Simulation summary

Formula  Space group  Case  Functional  Remark  Result  experimental value
trigonal Se  P3221  -  r2SCAN+rVV10  -  computed band gap 0.62 eV  band gap = 1.8 eV (hexagonal selenium, quoted experimental value)
Mg$_{6}$SeTe$_{5}$  Cmmm, orthorhombic  +2.4% biaxial strain in (001), no Poisson relaxation  MACE-MPA-0 (machine-learned potential)  -  min. optical phonon freq. at Γ (imag. as negative) -110.4 cm^-1  -
Al$_{3}$As$_{2}$Sb  Pm, monoclinic  -  MACE-MPA-0+D3(BJ) (machine-learned potential)  -  formation energy -0.29 eV/atom  -
ordered Hf$_{0.5}$Ti$_{0.5}$O$_{2}$  P2$_{1}$/m, monoclinic  -  rev-vdW-DF2  doubtful  CBM effective mass 2.74 mₑ  -
ordered W$_{0.5}$Mo$_{0.5}$S$_{2}$  -  freestanding sheet  MS2  -  IP 5.96 eV  -
Ga$_{5}$AlP$_{4}$As$_{2}$  Cm, monoclinic  -  GFN1-xTB (tight binding)  -  cell volume per atom 22.6 A^3/atom  -
In$_{2}$GaAlSbAs$_{3}$  Cm, monoclinic  -  MACE-MPA-0 (machine-learned potential)  -  formation energy -0.23 eV/atom  -
SnGeSb$_{4}$Te$_{8}$  -  freestanding sheet, in-plane ε$_{xx}$ = ε$_{yy}$ = +2%  DFT-PBEsol  -  IP 4.80 eV  -